Simulation summary

* antipolar orthorhombic HfO2: HSE06 hybrid DFT calculated E_g^dir 6.13 eV, calculated band gap including spin-orbit coupling 5.96 eV [experiment: HfO2 (monoclinic, P21/c): smallest direct gap 5.61 eV (powder, 300 K, diffuse reflectance); HfO2 (phase not stated): band gap 6.0 eV (gate dielectric)]
* NaAgI2 (R-3m): r2SCAN meta-GGA bulk elastic modulus 25 GPa
* Cr2SiO5 (101) surface (P-1): r2SCAN meta-GGA surface energy 1.72 J/m2
* Hf3SiO8 (C2): r2SCAN meta-GGA net spin moment 0.00 μ_B/atom
* α-NF3 (201) surface: r2SCAN+rVV10 surface energy 0.09 J/m2
* CuAuWTe4 (I222): HSE06 hybrid DFT calculated E_g^dir 1.18 eV
* Ra3SnS (Pnma): HSE06 hybrid DFT calculated bandgap energy 0.51 eV
* Y2Pt2O7 (Fd-3m): HSE06 hybrid DFT calculated bandgap energy 3.19 eV